We ran DFT-r2SCAN on orthorhombic SrCl2 (100) in Pnnm (slab thickness = 13.2 Å) and found that its mean distance to the nearest neighbour is 2.857 Å, its distance between the film's outermost nuclei is 12.06 Å and its shortest distance between two atoms is 2.812 Å.
We ran r2SCAN+D4 on a 2D slab of tetragonal LiO4I in I4_1/a (2L) and found that its electron effective mass is 0.87 m_e.
We ran DFT-PBE on AuCu in P-6m2 and found that its lattice constant a is 2.859 Å and its lattice constant c is 4.334 Å.
When hexagonal TaN in P6_3/mmc is calculated with DFT-PBEsol, the lattice constant a is 2.893 Å, the lattice constant c is 5.864 Å, the density is 15.24 g/cm³, the mean distance to the nearest neighbour is 2.222 Å and the shortest distance between two atoms is 2.222 Å. Measurements on it find a = 3.048, c = 4.918 Å (diffraction). Measurements on TaN (ε, hexagonal, P-62m) find a density of 13800 kg/m³.
We ran SevenNet-0 (machine-learned potential) on orthorhombic Al3CoRu2 in Cmmm and found that its lowest optical phonon at the zone centre (negative if imaginary) is 84.90 cm⁻¹.
We ran DFT-PBE on a neutral Zn vacancy in CdZnS2 in R3m (28-atom cell) (remark: doubtful) and found that its net spin moment of the cell is 0.359 μB and its largest spin moment on one atom is 0.034 μB.
We ran DFT-PBEsol on a (001) slab of TaC (roughly 9 Å in thickness, outermost Ta sites occupied by Zr) and found that its mean distance to the nearest neighbour is 2.214 Å, its height between the outermost atoms is 6.757 Å and its distance from a replaced site to the nearest atom of the rest of the film is 2.207 Å.
We ran SevenNet-0 (machine-learned potential) on SiGe7 in P-43m and found that its highest zone-centre vibration of the computed cell is 292.7 cm⁻¹ and its energy of mixing from Ge and Si in the Fd-3m structure is -8.145 meV/atom.
When a neutral missing O atom (3-fold site) in monoclinic WZnO4 (24-atom supercell, elemental reference states) is calculated with DFT-PBEsol, the formation energy is 4.86 eV.
When the (10-10) surface of VTaC2 in R-3m (5.3 Å film) is calculated with DFT-PBEsol, the work function is 4.36 eV.
When tetragonal Hf3Ge2 in P4/mbm is calculated with rVV10, the density of states within about 0.2 eV of the Fermi level is 0.671 states/eV per atom.
We ran PET-OMat-S (machine-learned potential) on Ta2NbC3 in I4/mmm and found that its formation energy is -0.60 eV/atom.
When the (100) surface of SiWO4 in Cmmm (12.7 Å film) is calculated with DFT-PBE (remark: doubtful: it includes the strain energy of another functional's geometry), the surface energy is 1.12 J/m2.
When trigonal ordered Sn0.5Ge0.5 in P3m1 is calculated with RPBE, the density of states within about 0.4 eV of the Fermi level is 0.120 states/eV per atom.
We ran DFT-r2SCAN on a 2D slab of ReNa2IBr5 and found that its ionization potential is 6.70 eV.
When B20 MnSi in P213 is calculated with DFT-PBEsol, the density of states within about 0.2 eV of the Fermi level is 0.678 states/eV per atom, the spin polarisation near the Fermi level is -38.28 % and the largest spin moment on one atom is 0.963 μB. Experimentally, it has an ordered moment of 0.4 μB (B20, for Mn, approximate, low-temperature helical phase).
We ran DFT-PBEsol on trigonal GaTlPAs (11-20) in P3m1 (slab thickness = 4.1 Å) and found that its electron affinity is 3.83 eV.
When chalcopyrite CuBS2 (110) (slab thickness = 3.6 Å) is calculated with DFT-PBE, the mean distance to the nearest neighbour is 1.928 Å, the distance between the film's outermost nuclei is 2.850 Å and the shortest distance between two atoms is 1.817 Å.
We ran DFT-PBE on Hg replacing Ga (site 1 of 2) in trigonal Al4Ga2PAs5 in P3m1 (25% Hg doping) and found that its calculated gap between filled and empty levels is 0.000 eV.
We ran DFT (LDA) on Sc substituting for Ta in Ta2VC3 in I4/mmm (25% Sc) and found that its density of states within about 0.4 eV of the Fermi level is 0.433 states/eV per atom.
We ran DFT (LDA) on rhombohedral AlZnScO4 in R3m and found that its lattice constant a is 3.189 Å and its lattice constant c is 25.04 Å.
We ran DFT-r2SCAN on hexagonal NbCrC2 (11-20) in P-6m2 (slab thickness = 4.4 Å) (remark: doubtful: it includes the strain energy of another functional's geometry) and found that its surface energy is 2.82 J/m2.
When Al replacing Zn in wurtzite ZnS in P6_3mc (sublattice concentration 1/18) is calculated with DFT-PBEsol (remark: doubtful), the net spin moment of the cell is 0.491 μB and the largest spin moment on one atom is 0.018 μB.
When monoclinic ordered Cd0.75Zn0.25Cl2 in C2/m is calculated with MACE-MPA-0+D3(BJ) (machine-learned potential), the shear modulus (Hill average) is 9.68 GPa, the Young's modulus (Hill average) is 25.05 GPa and the Poisson's ratio (Hill average) is 0.294.
We ran SevenNet-l3i5 (machine-learned potential) on tetragonal Tc2KRbO8 in I-4 and found that its transverse speed of sound in a polycrystal is 1.611 km/s and its elastic Debye temperature is 199.2 K.
When Al replacing Si (next to 3 Hf, 4 Si and 1 Ti) in monoclinic ordered Hf0.5Ti0.5Si2 in C2/m (4.17% Al doping) is calculated with DFT-PBEsol, the density of states within about 0.4 eV of the Fermi level is 0.267 states/eV per atom.
We ran optB88-vdW on RbNa in Pm-3m and found that its density of states within about 0.4 eV of the Fermi level is 0.527 states/eV per atom, its Drude plasma energy (mean over directions) is 3.294 eV and its resistivity times mean free path, ρλ (mean over directions) is 32.09 10⁻¹⁶ Ω m².
When orthorhombic MoNb7N8 in Pmm2 is calculated with DFT-PBEsol, the density of states within about 0.4 eV of the Fermi level is 0.226 states/eV per atom.
When a neutral missing Ge atom in cubic Mn3Ge in Pm-3m (32 atoms per supercell) is calculated with DFT (LDA), the density of states within about 0.4 eV of the Fermi level is 1.367 states/eV per atom, the spin polarisation near the Fermi level is 41.56 %, the net spin moment of the cell is 35.66 μB and the largest spin moment on one atom is 1.698 μB.
When a neutral missing Ge atom (site 2 of 3) in a sheet of GeP (36 atoms per supercell) is calculated with HSEsol (remark: doubtful: the step to a band edge, which was taken from another method's bands, may not hold here), the ionization potential is 5.88 eV.
We ran PBEsol+D3(BJ) on β-HgS (110) in F-43m (slab thickness = 4.2 Å) and found that its surface energy is 0.48 J/m2.
We ran DFT-PBE on Co2Au2In3Al3 in Pm and found that its calculated band gap is 0.00 eV.